Calculated properties

When C8H7BrO2 (P-1, #2) (+1% (001) biaxial strain) is calculated with r²SCAN+D3(BJ), the a-axis lattice constant is 7.147 Å, the b is 7.729 Å, the c is 7.705 Å, the crystal density is 1.886 g/cm^3, the average nearest-neighbor distance is 1.186 Å and the distance from carbon to the closest atom in its first coordination shell is 1.081 Å. Experiment gives C8H7BrO2 (P-1) a = 7.11, b = 7.747, c = 7.835 Å (single crystal, 173 K, single-crystal X-ray diffraction, on the paper's own axes).
When Tl2Al2SeS3 (C2/m) is calculated with DFT-PBEsol, the formation energy per atom is -0.8 eV/atom.
We ran DFT-r2SCAN on Nb4MoSi3C8 (P3m1) (-0.8% biaxial strain in the (0001) plane) and found that its electronic DOS in a window of about ±0.4 eV centered on the Fermi energy is 0.436 states/eV per atom, its strain energy E_s is 2.057 meV atom⁻¹ and its average of the two in-plane principal stresses (tension taken as positive) is -3.106 GPa.
We ran DFT (LDA) on Zr8Cu2FeNi (P422, #89) and found that its electronic DOS in a window of about ±0.4 eV centered on the Fermi energy is 1.273 states/eV per atom.
We ran DFT-PBEsol on Ca2GeO4 (I4/mmm) (at 16 GPa) and found that its volume per atom is 11 Å^3/atom. Experimentally, Ca2GeO4 (Pnma) at ambient pressure has a volume of 14.46 Å³/atom (295 K, diffraction).
When AuPbBi (P3m1, #156) is calculated with DFT-r2SCAN, the electronic DOS in a window of about ±0.2 eV centered on the Fermi energy is 0.433 states/eV per atom and the average Fermi velocity is 9.925 10⁵ m/s.
When AgCu2Al (Pm) (+1.2% uniaxial strain along [010]) is calculated with DFT-r2SCAN, the computed bandgap energy is 0.0 eV.
We ran mTASK on Hf2CrRh (P4/mmm, #123) and found that its total magnetic moment per atom is 0.3 μB/atom.
We ran TASK on Ag3PO4 (P-43n, #218) and found that its computed bandgap energy is 1.3 eV.
We ran evGW@r²SCAN on BaSi2 (P4332, #212) ((001)-plane biaxial strain: +2.4%, cell clamped out of plane) (remark: doubtful) and found that its computed bandgap energy is 0.3 eV. Measurements on unstrained BaSi2 (phase not stated) find a band gap of 1.3 eV (indirect, approximate).
When NiCo2Al3 (I4/mmm, #139) is calculated with PET-OMat-S (machine-learned potential), the VRH shear modulus G is 76.26 GPa, the E_Hill is 198.5 GPa, the second-order elastic constant C11 is 303.2 GPa, the second-order elastic constant C12 is 51.19 GPa, the second-order elastic constant C13 is 148.6 GPa and the second-order elastic constant C33 is 197.7 GPa.
We ran DD-r²SCANH on yavapaiite-type SrGeP2O8 (C2/m, #12) ((001)-plane biaxial strain: +2.4%, cell clamped out of plane) and found that its computed lowest direct bandgap is 8.334 eV and its median optical transition energy is 16.54 eV.
We ran DFT-HSE06 on Cs2GeClBr3 (Immm, #71) (-2% (001) biaxial strain) and found that its computed lowest direct bandgap is 1.766 eV, its harmonic average of the effective mass of holes over crystal directions is 0.176 m_0, its strain energy E_s is 4.455 meV atom⁻¹ and its average of the two in-plane principal stresses (tension taken as positive) is -0.952 GPa.
We ran HSE06+D3(BJ) on ordered W0.75Mo0.25S0.5SeTe0.5 (P3m1, #156) (remark: doubtful: it includes the strain energy of another functional's geometry) and found that its formation energy per atom is -0.6 eV/atom.
When Ni2PdIn4 (R-3m, #166) is calculated with DFT-r2SCAN, the second-order elastic constant C33 is 112.4 GPa, the second-order elastic constant C44 is 48.61 GPa, the Poisson's ratio ν_H in the Hill approximation is 0.400, the longitudinal acoustic velocity (polycrystalline average) is 3.812 km s⁻¹, the transverse sound velocity v_t of the polycrystalline aggregate is 1.558 km s⁻¹ and the θ_D^el is 196.1 K.
We ran PET-OMat-S (machine-learned potential) on ordered Cd0.75Hg0.25Te (Fmm2, #42) and found that its volume per atom is 37 Å^3/atom.
When WCo5 (Cmmm, #65) (+2.4% (001) biaxial strain) is calculated with BLYP, the electronic DOS in a window of about ±0.2 eV centered on the Fermi energy is 1.220 states/eV per atom, the spin polarization near the Fermi level is -31.79 % and the largest atomic spin magnetic moment is 1.174 μ_B.
We ran rev-vdW-DF2 on PbC2O4 (C2/c, #15) and found that its formation energy per atom is -1.3 eV/atom. Experimentally, PbC2O4 (P-1) has a formation enthalpy of -851.4 kJ/mol (298 K).
When PbSbSe2I (C2/m, #12) (under 4.5 GPa pressure) is calculated with DFT-HSE06, the computed bandgap energy is 1.2 eV.
We ran r²SCAN+D3(BJ) on AgC4N3 (Ima2, #46) ((010)-plane biaxial strain: +1.6%, cell clamped out of plane) (remark: doubtful) and found that its CBM effective mass is 3.73 m_0.
When Hf3Co4Al (R-3m) is calculated with PBEsol+DMFT, the largest long-lived d-shell local moment in the paramagnetic state is 0.556 μ_B, the maximum short-time (τ = 0) d-shell moment is 1.496 μ_B and the quasiparticle mass enhancement is 1.864.
When ordered MnAl0.5Ga0.5Ge (Imma, #74) (spin-paired calculation) is calculated with DFT-r2SCAN (remark: doubtful: it includes the strain energy of another functional's geometry), the total energy relative to the ferromagnetically initialized calculation is 558.5 meV per Mn atom.
When Nb3Ti2Mo2 (R-3m, #166) is calculated with DFT-HSE06, the computed bandgap energy is 0.0 eV.
We ran DFT-r2SCAN on Sn2ZrSe5Te (P3m1, #156) (remark: doubtful: it includes the strain energy of another functional's geometry) and found that its formation energy per atom is -0.7 eV/atom.